Formula	Space group	System	Method	Remark	Result	experiment
C3H20N4O10	#42	at a pressure of 4 GPa	HSE06+D3(BJ)	-	electron effective mass m* 0.65 m0	-
BaRhSO6	#149	applied [0001]–[11-20] shear of +2.25%	DFT (PBEsol)	doubtful: the cells may differ in a second way, such as a distortion that only some of them made, so their differences needn't come from the stated change	theoretical Eg 0.00 eV	-
SrAgPb	#189	-	PET-MAD-S 1.6 (machine-learned potential)	doubtful: it relaxed to a cell whose proportions differ from the given one's by over 8%	G_Hill 13.22 GPa; Young's modulus (Voigt–Reuss–Hill average) 35.38 GPa; C11 50.99 GPa; C12 21.02 GPa; C13 35.10 GPa; C33 49.03 GPa	-
KTlO	#12	under uniaxial strain of +1.6% in the [100] direction	PET-OMat-S (machine-learned potential)	-	atomic volume 25.2 Å³ per atom	unstrained KTlO (C2/m): volume 23.41 Å³/atom (diffraction)
Sn3S4SeTe	P3m1	-	r2SCAN+D3(BJ)	-	formation energy per atom -0.44 eV per atom	-
CaZn7O12	Im-3	-	PET-OMat-S (machine-learned potential)	-	speed of sound (longitudinal, polycrystalline) 5.337 km s⁻¹; transverse wave speed cT in a polycrystalline solid 2.412 km s⁻¹; Debye characteristic temperature from elastic data 364.0 K	-
LaYAl2O6	#44	under uniaxial strain of +0.8% in the [100] direction	DFT (PBEsol)	-	atomic volume 10.5 Å³ per atom	-
La2FeTe	#166	using the La2GaTe cell parameters	LAK	-	magnetization M 0.03 μB/atom	-
Ga4AlPN6	#146	-	DFT (PBEsol)	without LO-TO splitting	highest optical phonon frequency at Γ 1006 cm^-1	-
Nb2InSn3	#43	-	DFT (PBEsol)	-	atomic volume 22.2 Å³ per atom	-
YNi7Al4	#6	-	HISS	-	average DOS within approximately ±0.4 eV of the Fermi level 0.272 states/eV per atom	-
Pd2AuCuSn4	#164	-	r2SCAN+SOC	-	atomic volume 20.2 Å³ per atom	-